DFT results

## BaHf4N6 (Cmcm)
r2SCAN+rVV10 results
net spin moment: 0.0 μB/atom

## Ag2CO3 (P21/m)
an optimally tuned hybrid (PBE-based, with a spin-orbit correction) results
excess of the minimum direct energy gap over E$_{g}$ as predicted by the optimally tuned hybrid: 0.79 eV

## CaNi5 (P6/mmm)
r²SCAN results
net spin moment: 0.4 μB/atom

## orthorhombic PbCr$_{2}$SeO$_{8}$ (Cmmm)
r2SCAN+U results
formation energy from the elements: -1.4 eV per atom

## monoclinic NaCa$_{2}$OsO$_{6}$ (P2$_{1}$/c), (10$\bar{1}$) face
r²SCAN results
surface energy σ: 0.9 J/m^2

## hexagonal ordered GaTe$_{0.5}$Se$_{0.5}$ (P$\bar{6}$m2)
DD-RSH-CAM with spin-orbit coupling results
calculated E$_{gap}$: 1.1 eV
observed: GaTe0.5Se0.5 (alloy, monoclinic, C2/m): band gap 1.8 eV (nanostructure, photoluminescence)

## tetragonal SrTiN$_{2}$ (P4/nmm)
PBEsol, with HSE06's band energies results
electron weighted mobility μ$_{w}$ (mobility × DOS mass^(3/2)): 190 cm²/(V s)
hole mobility weighted by the density-of-states effective mass to the power 3/2: 100 cm²/(V s)
ab-plane hole mobility μ$_{h}$ for tetragonal, trigonal or hexagonal symmetry: 82 cm²/(V s)
electron mobility along the c axis of a tetragonal, trigonal or hexagonal crystal: 1 cm²/(V s)
ambipolar mobility: 95 cm²/(V s)

## tetragonal LiCd$_{2}$InTe$_{4}$ (I$\bar{4}$2m)
r2SCAN's bands fitted to HSE06's (with spin-orbit coupling) results
electronic band gap used (HSE06 hybrid functional, spin-orbit effects included): 1.71 eV

## brizziite (NaSbO$_{3}$)
r2SCANh results
net spin moment: 0.0 μB/atom

## Ag5SbS4 (Cc)
r2SCAN+rVV10 results
shear elastic modulus: 14 GPa
Young's modulus: 37 GPa

## orthorhombic SrRh$_{2}$O$_{4}$ (Pnma)
r²SCAN results
average volume per atom: 11 Å³/atom

## trigonal Cu$_{3}$In$_{2}$ (P$\bar{3}$m1)
r²SCAN results
root mean square Fermi velocity: 11.29 10⁵ m/s
plasma energy along the a direction: 7.16 eV
plasma energy along the b direction: 7.16 eV
plasma frequency ω$_{p}$ along c: 6.23 eV

## Hg2ZnSe3 (Imm2), temperature: 300
HSE results
relative weight of the four-phonon channel in the scattering of phonons that carry heat, from HSE06-based Boltzmann transport at 300 K: 32.0 %
MFP below which phonons contribute 50% of κ$_{lat}$ at 300 K (HSE06, BTE): 59.2 nm

## orthorhombic TiNb$_{2}$C (Cmmm)
r²SCAN results
plasma frequency anisotropy ω$_{p}$,mid/ω$_{p}$,max along the principal axes: 0.67
integrated solar absorptance A$_{sol}$ of an optically flat surface: 41 %
visible light transmittance of a film 200 nm thick: 0.00 %
−ε$_{1}$/ε$_{2}$ at 555 nm: 0.00
optical reflectivity at a wavelength of 555 nm: 51 %
polarization contrast in reflectance at 555 nm: 6 points

## orthorhombic Tl$_{2}$P$_{2}$S$_{6}$ (Immm)
AMSET without the carriers' screening of phonons (r2SCAN's bands fitted to HSE06's, with spin-orbit coupling) results
POP share of the total hole scattering rate at 600 K (pure crystal): 98 %
ratio of the maximum p-type power factor along the best axis to the worst-axis power factor at the same carrier concentration (AMSET, 600 K): 11.3
(S²σ)_max for hole doping along the highest-PF axis (AMSET, T = 600 K): 7.2 μW/(cm K²)
AMSET-predicted p-type electrical conductivity at a carrier density of 10¹⁹ cm⁻³ and T = 600 K: 1 S/cm
AMSET-calculated mobility at 600 K for a hole concentration of 10¹⁹ cm⁻³: 1 cm²/(V s)

## wolframite-type ScTaO$_{4}$ (P2/c)
r²SCAN results
remark: without LO-TO splitting
top zone-centre optical mode: 828 cm-1

## trigonal AlGeP (P3m1), (11$\bar{2}$2) face
r²SCAN results
surface energy σ: 1.1 J/m^2

## ThGe2 (Cmmm)
r²SCAN results
net spin moment: 0.0 μB/atom

## orthorhombic ordered Mg$_{0.5}$Zn$_{0.5}$S (Pna2$_{1}$)
a search for other structures (r2SCAN, from learned potentials' guesses) results
energy of the lowest competing structure found in a search relative to this crystal: 4 meV/atom

## Rb2SiAs2 (Ibam)
r2SCAN+rVV10 results
phononic thermal conductivity κ$_{ph}$ parallel to the crystallographic a axis at 300 K from the BTE at the r2SCAN level: 0.99 W/(m K)
b-axis κ$_{l}$ at T = 300 K obtained by solving the BTE with the r²SCAN functional: 0.80 W/(m K)
lattice thermal conductivity along [001] at 300 K obtained by solving the BTE with r2SCAN force constants: 2.60 W/(m K)
r2SCAN BTE mean free path Λ$_{50}$ at 50% thermal conductivity accumulation at 300 K: 18.1 nm
average lattice thermal conductivity κ$_{L}$ at 300 K without isotope scattering (Boltzmann transport equation, r2SCAN): 1.47 W/(m K)
four-phonon contribution to the total scattering rate of heat-carrying phonons at 300 K (BTE, r2SCAN): 9.5 %

## monoclinic Sr$_{2}$La$_{2}$Cr$_{3}$SbO$_{12}$ (C2/m)
HSE results
highest Γ-point phonon frequency without LO–TO splitting (HSE06): 793 cm-1
band strength A of the most intense infrared absorption with the HSE06 hybrid functional: 1919 km/mol per formula unit
volume-normalised total infrared band strength at the HSE06 level: 76.94 km/mol per Å³
strongest IR line intensity normalized to the sum of all IR intensities, calculated with HSE06: 10 %

## tetragonal CaWO$_{4}$ (I4$_{1}$/a)
AMSET without the carriers' screening of phonons (r2SCAN's bands fitted to HSE06's, with spin-orbit coupling) results
polar optical phonon (POP) fraction of intrinsic electron scattering at 900 K: 99 %
n-type power factor anisotropy at 900 K (AMSET, best-axis peak over worst-axis value at the same doping): 1.7
peak n-type thermoelectric power factor S²σ at 900 K along the most favorable axis, from AMSET: 1.4 μW/(cm K²)
AMSET n-type conductivity at 900 K for n = 10¹⁹ cm⁻³: 0.00 S/cm
μ$_{e}$ (n = 10¹⁹ cm⁻³, 900 K, AMSET): 0.0 cm²/(V s)

## tetragonal Sc$_{4}$GeSe$_{3}$ (I4/mmm), (100) face
r²SCAN results
electron work function: 3.2 eV

## monoclinic BaBi$_{2}$O$_{4}$ (C2/m)
HSE06 with spin-orbit coupling where it matters results
effective mass of electrons: 0.49 m_e